Calculated properties

## skutterudite NiSb3
DFT (PBEsol) results
DOS within ~0.4 eV of EF: 0.493 states/eV per atom

## Mo3N4W in P63mc, P = 7.5 GPa
DFT (r2SCAN) results
DOS within ~0.4 eV of EF: 0.364 states/eV per atom

## C5GeSi4Sn2 in P3m1, (0001)-plane biaxial strain: +1%
DFT-LDA results
DOS within ~0.4 eV of EF: 0.170 states/eV per atom

## CaMg4Ta in P-6m2, constrained to the CaMg4Hf lattice
DFT (PBEsol) results
DOS within ~0.4 eV of EF: 0.829 states/eV per atom

## infinite-layer SrFeO2 in P4/mmm, spins alternating (100) planes
DFT (PBE) results
DOS within ~0.4 eV of EF: 0.514 states/eV per atom
highest spin moment of any atom: 2.916 Bohr magnetons
E − EFM (reference started ferromagnetic): 74.67 meV per Fe atom
experiment: SrFeO2 (P4/mmm): ordered moment 3.6 μB (for Fe, 10 K, neutron powder diffraction)

## Mo2NbSe8W in P3m1
rev-vdW-DF2 results
DOS within ~0.4 eV of EF: 0.220 states/eV per atom

## Sn2GeSi in Cm, +0.8% uniaxial strain along [100]
DFT-LDA results
DOS within ~0.4 eV of EF: 0.070 states/eV per atom

## filled skutterudite Fe4LaSb12
DFT (PBEsol) results
DOS within ~0.4 eV of EF: 0.357 states/eV per atom
electron spin polarization in an energy window around EF: -33.11 %
highest spin moment of any atom: 0.243 Bohr magnetons

## TiMo2PtS8 in P3m1, +2% biaxial strain in the (0001) plane, other dimensions held
PBE+D3(BJ) results
DOS within ~0.4 eV of EF: 0.320 states/eV per atom
strain energy: 8.601 meV atom⁻¹
average in-plane stress (tensile positive): 3.908 GPa

## CrN6NbZr4 in P-3m1
optB86b-vdW results
DOS within ~0.4 eV of EF: 0.344 states/eV per atom
electron spin polarization in an energy window around EF: -7.37 %
highest spin moment of any atom: 1.998 Bohr magnetons

## Nb4P8Pd3 in P-4m2
DFT (PBE) results
DOS within ~0.4 eV of EF: 0.421 states/eV per atom

## Pt3In2 in P63/mmc, -2.25% uniaxial strain along [0001]
DFT (PBEsol) results
DOS within ~0.4 eV of EF: 0.201 states/eV per atom
strain energy: 6.297 meV atom⁻¹
σ (uniaxial, tension positive): -4.896 GPa

## Al3As8B5 in Cm, ε_biax = +2% in the (010) plane, all other strains zero
DFT-LDA results
DOS within ~0.4 eV of EF: 0.145 states/eV per atom
strain energy: 9.324 meV atom⁻¹
average in-plane stress (tensile positive): 4.161 GPa

## MoS2Se2Sn in P3m1, (0001)-plane biaxial strain: -0.75%
r²SCAN+rVV10 results
DOS within ~0.4 eV of EF: 0.171 states/eV per atom
strain energy: 1.813 meV atom⁻¹
average in-plane stress (tensile positive): -1.615 GPa

## Au2CuGe3 in P-3m1, (0001)-plane biaxial strain: -0.75%
DFT (PBE) results
DOS within ~0.4 eV of EF: 0.362 states/eV per atom
strain energy: 0.980 meV atom⁻¹
average in-plane stress (tensile positive): -1.024 GPa

## AsB3Ga3N5 in P3m1
DFT-LDA results
DOS within ~0.4 eV of EF: 0.120 states/eV per atom